At the r2SCAN level, YSc2 (space group P6/mmm) shows an average volume per atom of 27.9 Å³ per atom.
At the r2SCAN level, cubic OsSeS (space group P2<sub>1</sub>3, #198) shows a formation enthalpy of -0.37 eV/atom.
According to r²SCAN+rVV10, hexagonal CsTi<sub>8</sub>Sb<sub>9</sub> (space group P-6m2, #187) has a calculated density of 6.20 g/cc, an energy above the lowest-energy combination of other phases of 22 meV per atom, a cohesive energy (E<sub>coh</sub>) of 4.19 eV/atom and a DOS at the Fermi level of 0.62 per eV per atom.
At the r2SCAN level, tetragonal PrRh4B4 (space group No. 137) (remark: 4f moments left out) shows a net magnetic moment μ of 0.00 μB/atom.
At the r²SCAN+rVV10 level, orthorhombic TlIn<sub>2</sub>F<sub>7</sub> (space group Cmmm, #65) shows a bulk elastic modulus of 85 GPa.
At the r2SCAN level, the (121) surface of LiCu2AsS4 (space group I-4) (remark: may be polar) shows an E<sub>surf</sub> of 0.47 J m-2.
According to r2SCAN, orthorhombic CsBeSiH<sub>5</sub> (space group Pnnm, #58) has a formation enthalpy of -0.19 eV/atom.
According to r²SCAN+rVV10, tetragonal K<sub>2</sub>InAlSe<sub>4</sub> (space group I-42m, #121) has a net magnetic moment μ of 0.00 μB/atom.
At the r²SCAN+rVV10 level, rhombohedral Rh<sub>7</sub>Ga<sub>2</sub>As<sub>3</sub> (space group R-3m, #166) shows a net magnetic moment μ of 0.00 μB/atom.
At the r2SCAN level, tetragonal CsSr<sub>2</sub>LaRu<sub>4</sub>Ir<sub>4</sub>Si<sub>4</sub>As<sub>4</sub> (space group P4/mmm, #123) shows a shear modulus G of 55 GPa and a tensile modulus of 136 GPa.
At the r²SCAN+rVV10 level, tetragonal LiBaAgGeS<sub>4</sub> (space group P-42<sub>1</sub>m, #113) shows a bulk elastic modulus of 49 GPa.
According to r2SCAN, cubic NbCo<sub>4</sub>In (space group F-43m, #216) has a computed energy band gap of 0.00 eV.
At the r2SCAN level, trigonal NaMgAlB<sub>26</sub>C<sub>6</sub>N<sub>20</sub> (space group P312, #149) shows a formation enthalpy of -0.97 eV/atom.
According to HSE06, rhombohedral BiMg<sub>2</sub>ScO<sub>6</sub> (space group R3, #146) has a computed E<sub>g</sub>^dir of 3.51 eV, a calculated density of 5.73 g/cc and an energy above the lowest-energy combination of other phases of 40 meV per atom.
At the r2SCAN level, monoclinic K<sub>3</sub>HgInTeS<sub>3</sub> (space group P2<sub>1</sub>/c, #14) shows a calculated density of 3.80 g/cc, an energy above the lowest-energy combination of other phases of 22 meV per atom and a cohesive energy (E<sub>coh</sub>) of 2.87 eV/atom.
At the r2SCAN level, a neutral S vacancy (VS) in trigonal Na<sub>2</sub>Ba<sub>7</sub>Si<sub>2</sub>S<sub>7</sub> (space group P31m, #157) (S-rich growth conditions) shows a formation energy E<sub>f</sub> of 4.45 eV.
At the r2SCAN level, tetragonal Nb<sub>4</sub>CuGe<sub>3</sub> (space group I4/mcm, #140) shows a computed energy band gap of 0.00 eV.
At the r2SCAN level, orthorhombic sodium ditungstate (space group Cmce, #64) shows a shear modulus G of 29 GPa and a tensile modulus of 73 GPa.
At the r2SCAN level, KNa3Be4Sb4 (space group P-3m1) shows a net magnetic moment μ of 0.00 μB/atom.
At the r²SCAN+U level, triclinic Mg<sub>3</sub>Fe<sub>8</sub>Ti(SO<sub>4</sub>)<sub>8</sub>F<sub>8</sub> (space group P1, #1) shows a shear modulus G of 35 GPa and a tensile modulus of 91 GPa.
According to r²SCAN+rVV10, orthorhombic Ga(NH<sub>3</sub>)(NH<sub>2</sub>)F<sub>2</sub> (space group Aem2, #39) has a calculated density of 3.07 g/cc, an energy above the lowest-energy combination of other phases of 67 meV per atom and a cohesive energy (E<sub>coh</sub>) of 3.71 eV/atom.
According to r2SCAN, Ca2ScTaO6 (space group P21/c) has a calculated density of 5.48 g/cc, an energy above the lowest-energy combination of other phases of -31 meV per atom and a cohesive energy (E<sub>coh</sub>) of 6.82 eV/atom.
According to G0W0 with spin-orbit coupling, Lu2Sc2O4(OH)2Se (space group R-3m) has a computed energy band gap of 3.78 eV.
At the r2SCAN level, Hf3TiO2N4 (space group Ibca) shows a calculated density of 9.22 g/cc, an energy above the lowest-energy combination of other phases of 83 meV per atom and a cohesive energy (E<sub>coh</sub>) of 7.24 eV/atom.
According to PBEsol, the tetragonal Sc<sub>5</sub>Hf<sub>2</sub>Ta<sub>3</sub>Os<sub>10</sub>(116) surface (space group I4/mmm, #139) has an E<sub>surf</sub> of 3.12 J m-2.
At the r2SCAN level, hexagonal Pr<sub>4</sub>Ni<sub>25</sub> (space group P6<sub>3</sub>/mmc, #194) (remark: 4f moments left out; the magnetic order is undecided) shows a maximum local moment m<sub>max</sub> of 0.68 Bohr magnetons, a J<sub>s</sub> of 0.32 T and an abs(P(E<sub>F</sub>)) of 58 %.
At the HSE06 level, famatinite-type In<sub>3</sub>GaAs<sub>4</sub> shows a computed E<sub>g</sub>^dir of 0.53 eV and a computed E<sub>g</sub>^SOC of 0.40 eV. Measurements on In3GaAs4 (alloy, F-43m) find a band gap of 0.57 eV (13 K, photoluminescence).
According to HSE06+D3, Ge2P2Se6 (space group P21/c) has a net magnetic moment μ of 0.00 μB/atom.
According to r²SCAN+rVV10, trigonal KBa<sub>8</sub>Cu<sub>8</sub>P<sub>8</sub> (space group P-3m1, #164) has a net magnetic moment μ of 0.00 μB/atom.
At the r2SCAN level, orthorhombic Ni<sub>6</sub>Ge<sub>6</sub>P (space group Pmn2<sub>1</sub>, #31) shows an average volume per atom of 14.0 Å³ per atom.
According to r2SCAN, monoclinic ScTi<sub>8</sub>N<sub>11</sub> (space group C2/m, #12) has a cohesive energy (E<sub>coh</sub>) of 6.44 eV/atom and a DOS at the Fermi level of 0.205 per eV per atom.
According to r²SCAN+U, cubic K<sub>2</sub>CaOsO<sub>6</sub> (space group Fm-3m, #225) has a net magnetic moment μ of 0.00 μB/atom.